wolframite-type gallium tantalate, Ni at the Ga position (Ni_{Ga}), 25% Ni doping by SCAN+rVV10 (remark: doubtful: the run may have ended in a false, metastable or unconverged electronic or spin state) => calculated width of the largest electronic gap close to EF 2.183 eV, calculated energy of the lowest unoccupied state relative to the highest occupied state 0.149 eV [experiment: undoped GaTaO4 (P2/c): band gap = 4.61 eV (powder, diffuse reflectance)]
AsS2 in P21 by HSE06+D3 => calculated width of the largest electronic gap close to EF 2.208 eV, calculated energy of the lowest unoccupied state relative to the highest occupied state 2.208 eV